Computed values

[r2SCAN+rVV10] trigonal InBi3 (space group No. 164): shear modulus = 14 GPa, Young's modulus = 36 GPa
[DFT-r2SCAN] rhombohedral Zn3GaAl4 (space group No. 160): root-mean-square Fermi velocity = 12.24 10⁵ m/s, plasma frequency along a = 9.26 eV, plasma frequency along b = 9.26 eV, plasma frequency along c = 9.19 eV
[Boltzmann equation in r2SCAN] normal spinel Mg2SnO4 (space group Fd-3m), temperature: 300: mean lattice thermal conductivity at 300 K by the Boltzmann equation in r2SCAN = 27.70 W/(m K), lattice thermal conductivity in r2SCAN at 300 K in the worst direction = 27.7 W/(m K), ratio of the best direction's lattice thermal conductivity to the worst's at 300 K by the Boltzmann equation in r2SCAN = 1.00, mean width of the phonons, as a share of their frequency, at 300 K by the Boltzmann equation in r2SCAN = 1.17 %, share of the lattice thermal conductivity that is tunnelling between modes at 300 K by the Boltzmann equation in r2SCAN = 4.02 %
[r2SCAN+rVV10] cubic K3BiTe3 (space group No. 198): volume = 38.7 Å³ per atom [measured: volume = 39.82 Å³/atom (diffraction)]
[r2SCAN with the gap of HSE06, with independent particles] monoclinic Tl2Ta4O11 (space group No. 15): film's extinction coefficient k at 532 nm = 0.00, film's refractive index n at 532 nm = 2.50
[strained cells' stresses (r2SCAN+rVV10)] Cu6HfTaTe7I (space group R3m), temperature: 300, bands: hse06, carriers: electrons, doping: 19: longitudinal modulus, as AMSET was given it = 64 GPa
[DFT-r2SCAN] orthorhombic CuSbTe2 (copper antimony ditelluride) (space group No. 62): shear modulus = 21 GPa, Young's modulus = 52 GPa
[DFT-r2SCAN] monoclinic SrCa3Sn4O12 (space group No. 6): calculated band gap = 3.04 eV